First-principles data

formula & symmetry & case & experiment & theory & remark & result \\
\hline
rock-salt NaBr & Fm-3m & at 3 GPa & NaBr (rock-salt, Fm-3m) at ambient pressure: band gap 7.5 eV (approximate) & HSE06@PBE & - & calculated lowest direct bandgap 5.707 eV \\
Li₂NaInCl₆ & R3, rhombohedral & -2.4% (10-10) biaxial strain, out-of-plane dimension fixed & - & HSE & - & calculated lowest direct bandgap 5.228 eV; strain energy per atom 5.057 meV/atom; mean in-plane stress (negative in compression) -1.606 GPa \\
ZrFeRhGa & F-43m, cubic & under 12 GPa & - & HSE & - & calculated lowest direct bandgap 0.877 eV \\
AgAlSnSe₄ & I-4, tetragonal & - & - & HSE & - & calculated lowest direct bandgap 2.115 eV \\
PbCdSSe & P3m1, trigonal & lattice fixed to that of PbHgSSe & - & GLLB-SC & - & calculated lowest direct bandgap 2.478 eV \\
HfTiSi4C6 & Cm & - & - & HSE & - & calculated lowest direct bandgap 1.513 eV; direction-averaged hole mass mh (harmonic mean) 1.062 mₑ \\
scandium niobate & C2/m, monoclinic & - & ScNbO4 (monoclinic wolframite-type, P2/c): band gap 4.8 eV (powder, UV-vis diffuse reflectance) & LC-ωPBE & - & calculated lowest direct bandgap 11.00 eV \\
magnesium oxide & P3m1, trigonal & - & MgO (Fm-3m): band gap 7.7 eV (approximate) & GW (G₀W₀@HSE06) & - & calculated lowest direct bandgap 6.715 eV \\
Ca₂AuAs & R3m, rhombohedral & - & - & evGW0@r2SCAN & - & calculated lowest direct bandgap 1.071 eV \\
Al₅P₂AsSb₂ & I-4m2, tetragonal & - & - & revTPSS & - & calculated lowest direct bandgap 0.809 eV \\
BaAu₂SnSe₄ & I222, orthorhombic & - & - & HSE & - & calculated lowest direct bandgap 1.709 eV; direction-averaged hole mass mh (harmonic mean) 0.547 mₑ \\
CdAl2SeTe3 & P1 & +3% uniaxial strain along [010] & - & EV93 & - & calculated lowest direct bandgap 2.062 eV \\
delafossite copper aluminum oxide & R-3m, rhombohedral & (11-20) plane strained biaxially by -1% & - & HSE & - & calculated lowest direct bandgap 3.984 eV \\
BaP & C2/m, monoclinic & - & - & HSE & - & calculated lowest direct bandgap 0.336 eV \\
KRhSe2 & P-3m1 & - & - & EV93 & - & calculated lowest direct bandgap 1.216 eV \\
AlB2P3 & P3m1 & at 12 GPa & - & PBE0-1/3 & doubtful: the step to a band edge, which was taken from another method's bands, may not hold here & calculated lowest direct bandgap 3.227 eV \\
rock-salt ZnO & Fm-3m & +0.75% biaxial strain in the (110) plane & unstrained ZnO (wurtzite, P63mc): band gap 3.37 eV (bulk) & WC & - & calculated lowest direct bandgap 2.102 eV \\
strontium orthogermanate & P2₁/m, monoclinic & - & - & AM05 & - & calculated lowest direct bandgap 3.764 eV \\
YGa₃N₄ & I-42m, tetragonal & - & - & r2SCAN+rVV10 & - & calculated lowest direct bandgap 2.399 eV \\
vacancy-ordered double perovskite cesium hafnium bromide & Fm-3m, cubic & lattice fixed to that of Cs₂HfCl₆ & - & HISS & - & calculated lowest direct bandgap 4.856 eV \\
Sc₂CdO₄ & R3m, rhombohedral & - & - & r2SCAN-L & - & calculated lowest direct bandgap 2.407 eV \\
Cd₅ZnS₆ & P3m1, trigonal & - & - & B3LYP+SOC & - & calculated lowest direct bandgap 2.424 eV \\
Au₂CdSiTe₄ & I-42m, tetragonal & - & - & mBJ & - & calculated lowest direct bandgap 0.191 eV \\
BiZnAsO & R-3m & - & - & CAM-B3LYP & - & calculated lowest direct bandgap 3.629 eV \\